Simulation summary

GGA-PBE predicts that InN in F-43m (+2% uniaxial strain along [111]) has a lattice constant a of 5.057 Å, a density of 6.618 g/cm³, a mean distance to the nearest neighbour of 2.186 Å, a shortest distance from In to its first shell of neighbours of 2.186 Å, a longest distance from In to its first shell of neighbours of 2.201 Å and a mean transverse strain of -0.454 %. In experiments on unstrained InN (cubic, F-43m), a = 4.98 Å (300 K) and the density is 6.97 g/cm³ (X-ray).

Tersoff (force field) predicts that Ge$_{5}$Si in Imm2 (+1.5% equibiaxial strain in (001)) (remark: without LO-TO splitting) has a top optical phonon of 420 cm-1.

GGA-PBEsol gives Ge$_{4}$Ni$_{3}$Pd in Pm (under uniaxial strain of -2.25% in the [001] direction) a volume of 13.7 Å³/atom.

GGA-PBE gives C$_{2}$CuZn$_{7}$ in P4/mmm (remark: doubtful: it includes the strain energy of another functional's geometry) an energy of formation of 0.59 eV/atom.

GGA-PBE predicts that Fe$_{3}$GeZr$_{2}$ in P6$_{3}$/mmc (under uniaxial strain of +1% in the [0001] direction) has a density of states within about 0.4 eV of the Fermi level of 0.631 states/eV per atom, a spin polarisation near the Fermi level of -5.86 %, a largest spin moment on one atom of 1.791 μB, an energy relative to the unstrained cell of 1.075 meV/atom and a uniaxial stress, positive in tension of 2.259 GPa.

GGA-PBE gives TiVCu3Pb3 in P4mm (remark: doubtful: it includes the strain energy of another functional's geometry) an energy of formation of 0.34 eV/atom.

GGA-PBE predicts that Co$_{5}$Pd$_{3}$ in P$\bar{6}$m2 (under uniaxial strain of +1% in the [0001] direction) has a density of states within about 0.2 eV of the Fermi level of 1.089 states/eV per atom, a spin polarisation near the Fermi level of -57.24 %, a largest spin moment on one atom of 1.855 μB, an energy relative to the unstrained cell of 1.010 meV/atom and a uniaxial stress, positive in tension of 2.541 GPa.

GGA-PBEsol predicts that BiLi$_{2}$S$_{4}$Sc in C2/m has an energy of formation of -1.28 eV/atom.

DFT-LDA predicts that O$_{6}$Sb$_{2}$Sn in R3 (ordered, space group R3, 80% unlike pairs) (remark: doubtful: it includes the strain energy of another functional's geometry) has an energy relative to the R3 order with 50% unlike pairs of 0.006 meV/atom.

r²SCAN gives As$_{6}$Nb$_{5}$ in P6$_{3}$/mcm a density of 7.314 g/cm³, a mean distance to the nearest neighbour of 2.598 Å, a lattice constant a of 6.270 Å, a lattice constant c of 12.19 Å and a mean distance from the As site to its 6 nearest neighbours of 2.711 Å.

PBE+D3(BJ) predicts that HgSn2Zn3O6 in Pmm2 (at 6 GPa) has a volume of 13.3 Å³/atom.

GGA-PBE predicts that In$_{2}$N$_{5}$Sc$_{2}$Y in R$\bar{3}$m (+0.8% equibiaxial strain in (0001)) has a mean electron mass of 0.36 m_e.

SevenNet-l3i5 (machine-learned potential) gives rock-salt stannous sulfide a bulk modulus of 58 GPa. As measured, SnS (Pnma) has a bulk modulus of 36.6 GPa (synchrotron powder XRD under pressure).

GFN1-xTB (tight binding) gives CGe$_{2}$Si$_{3}$ in P3m1 (+0.75% equibiaxial strain in (0001)) a volume of 19.1 Å³/atom.

GFN1-xTB (tight binding) predicts that InGa2N3 in I-4m2 (+2% biaxial strain in the (001) plane, other dimensions held) has an energy relative to the unstrained cell of 6.884 meV/atom and a mean in-plane stress, positive in tension of 3.706 GPa.

MACE-MPA-0 (machine-learned potential) gives O$_{9}$Pb$_{3}$Ti$_{2}$Zr in Cmm2 (under uniaxial strain of +3.6% in the [010] direction) an energy relative to the unstrained cell of 5.297 meV/atom and a uniaxial stress, positive in tension of 2.921 GPa.

rev-vdW-DF2 gives TaNbC2 in R-3m a density of states within about 0.2 eV of the Fermi level of 0.350 states/eV per atom and a mean Fermi velocity of 7.293 10⁵ m/s.

r²SCAN gives C$_{2}$Os in Pmmn an energy of formation of 0.96 eV/atom.

MACE-MPA-0 (machine-learned potential) gives Zr4Al2SbP in Pm (+3% biaxial strain in the (001) plane) an energy relative to the unstrained cell of 18.70 meV/atom and a mean in-plane stress, positive in tension of 4.924 GPa.

r²SCAN gives Cs2RbFe3F9 in R-3m a largest spin moment on one atom of 3.680 μB.

PBE+U predicts that RbKFeF5 in C2/m has a calculated gap between filled and empty bands at the mesh's k-points, which can be wider than the band gap (0 if under 0.1 eV) of 4.10 eV.

AM05+U gives ordered Cd$_{0.5}$Zn$_{0.5}$S in Cm (+1% axial strain along [001] at fixed cross-section) a calculated band gap of 1.61 eV.

GGA-PBEsol predicts that fluorite-type platinum dialuminide has a bulk modulus of 138 GPa.

GGA-PBE gives GaAlBSb3 in P3m1 an energy of formation of 0.19 eV/atom.